Task: estimate the r2SCAN result for a gold atom occupying a molybdenum lattice site (AuMo) (6-fold site) in Mo₅Si₃ (space group No. 15) (1 in 20).
Answer: lattice constant a 10.82 Å, lattice constant b 9.627 Å, lattice constant c 4.936 Å, mean distance from the doped site to its 6 nearest neighbours 2.584 Å and change in volume per atom 0.611 %

Task: estimate the r2SCAN result for a zirconium atom occupying a calcium lattice site (ZrCa) in AlGa₂InIrCa (space group No. 51) (1 in 4).
Answer: lattice constant a 7.752 Å, lattice constant b 4.160 Å, lattice constant c 7.012 Å, mean distance from the doped site to its 13 nearest neighbours 3.165 Å and change in volume per atom -2.749 %

Task: estimate the r2SCAN result for Zn₂SrBa (space group No. 123).
Answer: lattice constant a 3.964 Å and lattice constant c 8.010 Å

Task: estimate the r2SCAN result for a chlorine atom occupying an arsenic lattice site (ClAs) in SC16 GaAs (1 in 16).
Answer: lattice constant a 6.989 Å, mean distance from the doped site to its 4 nearest neighbours 2.848 Å and change in volume per atom 1.202 %

Task: estimate the r2SCAN result for Sc₆As₂P₃S (space group No. 2).
Answer: lattice constant a 3.784 Å, lattice constant b 7.581 Å and lattice constant c 8.464 Å

Task: estimate the r2SCAN result for Cu substituting for Mg (site 2 of 2) in Mg2Cd2HgS5 (space group P1) (1 in 6).
Answer: lattice constant a 4.109 Å, lattice constant b 5.672 Å, lattice constant c 10.87 Å, mean distance from the doped site to its 4 nearest neighbours 2.311 Å and change in volume per atom -1.610 %

Task: estimate the r2SCAN result for ZrRh8Sb2 (space group Immm).
Answer: lattice constant a 4.028 Å, lattice constant b 7.167 Å and lattice constant c 12.23 Å

Task: estimate the r2SCAN result for pyrite PtP₂.
Answer: lattice constant a 5.723 Å
In the lab, PtP2 (Pa-3) shows a = 5.68 Å (C2 (pyrite type)).

Q: What does r2SCAN give for AlNaP₂S₆ (space group No. 43)?
A: The lattice constant a is 8.202 Å, the lattice constant b is 11.03 Å and the lattice constant c is 20.85 Å.
Measurements on AlNaP2S6 (Fdd2) find a = 8.04, b = 10.945, c = 20.88 Å (on the paper's own axes).

Task: estimate the r2SCAN result for a bismuth atom occupying a mercury lattice site (BiHg) in SnHgCu₂Te₄ (space group No. 121) (1 in 4).
Answer: lattice constant a 6.305 Å, lattice constant c 12.47 Å, mean distance from the doped site to its 4 nearest neighbours 3.042 Å and change in volume per atom 2.295 %

Task: estimate the r2SCAN result for a platinum atom occupying a copper lattice site (PtCu) in Cu₃Sc₃SiGe₂ (space group No. 157) (1 in 9).
Answer: lattice constant a 6.501 Å, lattice constant c 3.922 Å, mean distance from the doped site to its 12 nearest neighbours 2.816 Å and change in volume per atom 0.699 %

Q: What does HSE06 give for a hydrogen atom occupying an oxygen lattice site (HO) in Be₂BO₃F (space group No. 167) (1 in 18)?
A: The lattice constant a is 4.424 Å, the lattice constant c is 25.02 Å, the mean distance from the doped site to its nearest neighbour is 1.200 Å and the change in volume per atom is -0.357 %.

Q: What does r2SCAN give for Ga₈Ni₄Ca (space group No. 12)?
A: The lattice constant a is 9.918 Å, the lattice constant b is 8.508 Å and the lattice constant c is 5.111 Å.

Task: estimate the r2SCAN result for a tantalum atom occupying a zirconium lattice site (TaZr) in FeRuZrSc (space group No. 216) (1 in 8).
Answer: lattice constant a 6.343 Å, mean distance from the doped site to its 8 nearest neighbours 2.686 Å and change in volume per atom -0.762 %

Q: What does r2SCAN give for Zr substituting for Ti in TiV2N (space group P4/nmm) (1 in 8)?
A: The lattice constant a is 3.048 Å, the lattice constant c is 10.17 Å, the mean distance from the doped site to its 5 nearest neighbours is 2.212 Å and the change in volume per atom is 1.632 %.

Task: estimate the HSE06 result for SnSrS₂ (space group No. 31).
Answer: lattice constant a 4.168 Å, lattice constant b 11.92 Å and lattice constant c 4.279 Å